Task: estimate the LDA result for ordered Hf0.75Ti0.25S2 (P2/m, #10).
Answer: calculated band gap 0.41 eV

Q: What does HSE06@PBE give for the (110) facet of orthorhombic tridymite (silica) (C2221, #20) (13.2 Å slab)?
A: The calculated band gap is 3.48 eV.
Experiment gives bulk SiO2 (amorphous) a band gap of 8.9 eV (approximate).

Task: estimate the HSE06@PBE result for ordered Hf0.5Zr0.5O2 (C2/m, #12).
Answer: calculated band gap 6.00 eV

Task: estimate the PBEsol result for CsNaBeF4 (P63, #173).
Answer: calculated band gap 6.37 eV

Task: estimate the PBEsol result for PtCu5 (P-3m1).
Answer: calculated band gap 0.00 eV

Q: What does WC give for the (11-20) facet of lutetium fluoride (LuF3) (P-3m1, #164) (7.7 Å slab)?
A: The calculated band gap is 6.61 eV.

Task: estimate the HSE06@PBE result for the (010) CdZn2SSe2 surface (Cm, #8) (8.1 Å slab).
Answer: calculated band gap 2.67 eV

Q: What does PBE give for a slab model of the (311) surface of gold (Au) (t ≈ 12 Å, outermost Au atoms replaced with Al)?
A: The calculated band gap is 0.00 eV.

Task: estimate the PBEsol result for the (110) surface of zinc-blende AlAs (F-43m) (12.0 Å film).
Answer: calculated band gap 0.91 eV
In the lab, bulk AlAs (zincblende, F-43m) shows a band gap of 2.15 eV (298 K).

Task: estimate the LDA result for ordered SnSe1.5S0.5 (R-3m, #166).
Answer: calculated band gap 0.20 eV

Task: estimate the HSEsol result for zinc indium telluride (ZnIn2Te4) (C2, #5).
Answer: calculated band gap 1.56 eV
Experiment gives ZnIn2Te4 (I-4) a band gap of 1.4 eV (indirect, photoconductivity).

Task: estimate the LDA result for the (11-20) surface of wurtzite GaP (P63mc) (3.8 Å film).
Answer: calculated band gap 1.88 eV
Experimentally, GaP (wurtzite, P63mc) has a band gap of 2.13 eV (nanostructure, 4 K).

Task: estimate the HSE06@PBE result for WMoS2Se2 (Cm, #8).
Answer: calculated band gap 1.33 eV
In experiments on WMoS2Se2 (alloy, P63/mmc), the optical gap is 1.74 eV (nanostructure, UV-Vis absorbance).

Q: What does HSE06@PBE give for the (11-20) facet of zinc silicon nitride (ZnSiN2) (R3m, #160) (6.1 Å slab)?
A: The calculated band gap is 2.85 eV.

Task: estimate the PBE+D3 result for B1 sodium fluoride.
Answer: calculated band gap 6.21 eV
Experimentally, NaF (Fm-3m) has a band gap of 11.6 eV (NaCl structure).

Q: What does HSE06 give for ordered MgS0.6Se0.4 (Cm, #8)?
A: The calculated band gap is 3.88 eV.

Task: estimate the HSE06 result for GeHfN2O (Cm, #8).
Answer: calculated band gap 4.02 eV

Task: estimate the LDA result for ordered Sn0.125Si0.875 (Cmm2, #35) (remark: doubtful).
Answer: calculated band gap 0.00 eV

Task: estimate the LDA result for a 2D slab of 2H-tin disulfide (3 monolayers).
Answer: calculated band gap 1.31 eV
Experiment gives SnS2 (P-3m1) a band gap of 2.27 eV (monolayer).

Task: estimate the HSE06@PBE result for a sheet of α-PbO (P4/nmm) (4 layers).
Answer: calculated band gap 2.33 eV
Measurements on bulk PbO (tetragonal alpha-PbO (litharge), P4/nmm) find a band gap of 1.8 eV (single crystal, reflectivity).

Q: What does HSE06@PBE give for a 2D slab of Bi2BrCl2I3?
A: The calculated band gap is 3.52 eV.

Task: estimate the PBE result for a 2D slab of SnBiSbTe4.
Answer: calculated band gap 0.67 eV

Q: What does GW (G0W0@PBE) give for Y2TaNbO8 (P1, #1)?
A: The calculated band gap is 4.16 eV.

Q: What does PBE0@PBE give for a 2D slab of SnZnTe2 (R3m, #160) (2 monolayers)?
A: The calculated band gap is 1.58 eV.

Task: estimate the r²SCAN result for the (110) rock salt lead selenide surface (Fm-3m, #225) (19.2 Å slab).
Answer: calculated band gap 0.33 eV
Measurements on bulk PbSe (Fm-3m) find a band gap of 0.27 eV (approximate).

Q: What does PBEsol give for germanium dioxide (GeO2) (P63/mmc, #194) (remark: doubtful)?
A: The calculated band gap is 2.86 eV.
When GeO2 (rutile, P42/mnm) is measured, the band gap is 4.68 eV (10 K, optical absorption).

Task: estimate the PBEsol result for FeCo2Ni (R3m, #160).
Answer: calculated band gap 0.00 eV

Task: estimate the HSE06 result for a (110) film of ZnSe (about 12 Å thick, with Te for the outermost Se).
Answer: calculated band gap 2.27 eV

Q: What does HSE03 give for B2NP (R3m, #160)?
A: The calculated band gap is 0.80 eV.

Q: What does PBEsol give for ScHfCu2 (P4/mmm, #123)?
A: The calculated band gap is 0.00 eV.

Task: estimate the PBEsol result for the (11-20) HfNbAlC surface (P-3m1, #164) (8.0 Å slab).
Answer: calculated band gap 0.00 eV

Task: estimate the HSE06@PBE result for the (001) ordered Sn0.5Ge0.5O2 surface (P21/c, #14) (4.9 Å slab).
Answer: calculated band gap 2.51 eV